compound; space group; case; experimental value; functional; volume [Å³ per atom]
Zr4SnPN2; P-6m2, no. 187; -; -; MACE-MPA-0 (machine-learned potential); 16.3
cubic SrRuO3; Pm-3m, no. 221; -; SrRuO3 (Pnma): volume 12.08 Å³/atom (diffraction); TM; 12.4
In3Te4; R-3m, no. 166; uniaxial [1-100] strain of +1.5%; -; LDA; 29.6
Na2H2ClF3; Pm; +3% biaxial strain in the (001) plane; -; MACE-MPA-0 (machine-learned potential); 15.8